| Formula | Symmetry | System | Theory | Remark | Result | experiment |
|---|---|---|---|---|---|---|
| trigonal AgCuSn2 | P-3m1 | - | SevenNet-0 (machine-learned potential) | - | mean atomic volume 21.5 Å³/atom | - |
| SnPtS4 | - | two-dimensional (2D) nanosheet | LDA | - | reciprocal of the direction-averaged inverse hole effective mass 0.455 mₑ | - |
| monoclinic SnGeBi4Te8 | C2/m | - | GLLB-SC | - | calculated lowest direct bandgap 0.875 eV | - |
| beta-PbO2 | P42/mnm | -3% axial strain along [001] at fixed cross-section | PBE | without LO-TO splitting | highest Γ-point phonon frequency 614 1/cm | unstrained PbO2 (P42/mnm): highest zone-centre phonon 653 cm⁻¹ (Raman) |